r2SCAN+rVV10 predicts that SrYCuTe2Se in Cmcm, orthorhombic (remark: without LO-TO splitting) has a highest optical phonon frequency at Γ of 186 cm⁻¹. r2SCAN gives ZrSiS in P4/nmm (remark: without LO-TO splitting) a highest optical phonon frequency at Γ of 345 cm⁻¹. In experiments on ZrSiS (P4/nmm), the highest zone-centre phonon is 347 cm⁻¹ (tetragonal PbFCl-type, single crystal, 300 K, Raman spectroscopy).